Hf<sub>4</sub>TlC<sub>2</sub>Bi<sub>3</sub> (space group #166) by r²SCAN -> volume 22.1 Å³/atom
Sc<sub>6</sub>AgPb intermetallic (space group #187) by r²SCAN -> volume 22.7 Å³/atom
strontium ruthenium oxide (SrRuO<sub>4</sub>) (space group #174) by r²SCAN -> volume 16.6 Å³/atom
CaZr2WO8 (space group I-42m) by r²SCAN -> volume 12.0 Å³/atom
Ruddlesden-Popper Ca<sub>4</sub>Ti<sub>3</sub>O<sub>10</sub> by r²SCAN -> volume 11.7 Å³/atom
ordered Ba<sub>0.5</sub>Sr<sub>0.5</sub>MgTaN<sub>3</sub> (space group #38) by r²SCAN -> volume 14.3 Å³/atom
lanthanum nickel oxide (La<sub>2</sub>Ni<sub>2</sub>O<sub>5</sub>) (space group #15) by r2SCAN+U -> volume 12.7 Å³/atom
Sr<sub>4</sub>LaAsSe<sub>4</sub> (space group #84) by r2SCAN+rVV10 -> volume 30.2 Å³/atom
titanium oxide (Ti<sub>8</sub>O<sub>15</sub>) (space group #12) by r²SCAN -> volume 11.2 Å³/atom; vs lab value: Ti8O15 (P-1): volume = 10.52 Å³/atom (diffraction)
calcium magnesium oxide (Ca<sub>6</sub>MgO<sub>7</sub>) (space group #166) by r²SCAN -> volume 13.1 Å³/atom
KTa6Ni30Cu6Te6 (space group Cmmm) by r2SCAN+rVV10 -> volume 15.1 Å³/atom
gold aluminum iodide (AuAlI<sub>4</sub>) (space group #82) by HSE06 -> volume 42.1 Å³/atom
SrCa2Cd2S5 (space group R3m) by r2SCAN+rVV10 -> volume 22.4 Å³/atom
CsTi24Ta6Ga9C18O6 (space group P-62m) by r²SCAN -> volume 13.2 Å³/atom
titanium vanadium platinum silicide (Ti<sub>3</sub>VPt<sub>4</sub>Si<sub>4</sub>) (space group #215) by r²SCAN -> volume 16.7 Å³/atom
Lu<sub>6</sub>Pt<sub>7</sub>Cu intermetallic (space group #148) by MS2 -> volume 18.9 Å³/atom
Pd<sub>2</sub>Pt<sub>2</sub>Cu intermetallic (space group #166) by r²SCAN -> volume 14.5 Å³/atom
SrCo<sub>2</sub>GeN (space group #63) by r²SCAN -> volume 14.7 Å³/atom
TlBi<sub>7</sub>In<sub>3</sub>IrTa<sub>4</sub>O<sub>28</sub> (space group #1) by HSE06 -> volume 14.1 Å³/atom
Li<sub>4</sub>ZnTeO<sub>6</sub> (space group #70) by HSE06 -> volume 9.1 Å³/atom
copper platinum tin telluride (CuPt<sub>7</sub>Sn<sub>8</sub>Te<sub>8</sub>) (space group #1) by r2SCAN+rVV10 -> volume 23.1 Å³/atom
iridium germanide (Ir<sub>3</sub>Ge<sub>2</sub>) (space group #164) by r²SCAN -> volume 15.3 Å³/atom
BaCu9Al4 (space group I4/mcm) by r²SCAN -> volume 14.8 Å³/atom
Gd<sub>7</sub>Rh<sub>17</sub> intermetallic (space group #215) by r²SCAN -> volume 17.5 Å³/atom
magnesium zirconium sulfide (Mg<sub>3</sub>ZrS<sub>4</sub>) (space group #194) by r²SCAN -> volume 17.6 Å³/atom
Ba2HoGaSe5 (space group Cmc21) by HSE06 -> volume 29.6 Å³/atom
Ni<sub>2</sub>PdPt<sub>2</sub> intermetallic (space group #166) by r²SCAN -> volume 13.8 Å³/atom
ScW<sub>2</sub>Mo intermetallic (space group #129) by r²SCAN -> volume 17.6 Å³/atom
bismuth indium oxide (Bi<sub>3</sub>In<sub>5</sub>O<sub>12</sub>) (space group #230) by r2SCANh -> volume 14.4 Å³/atom
MgAl<sub>6</sub>TcSi<sub>16</sub>O<sub>40</sub>(O<sub>2</sub>)<sub>4</sub> (space group #1) by r2SCAN+rVV10 -> volume 12.2 Å³/atom
niobium rhenium silicide (NbReSi<sub>2</sub>) (space group #55) by r²SCAN -> volume 14.7 Å³/atom
zirconium niobium carbide (Zr<sub>2</sub>NbC<sub>3</sub>) (space group #71) by r²SCAN -> volume 12.4 Å³/atom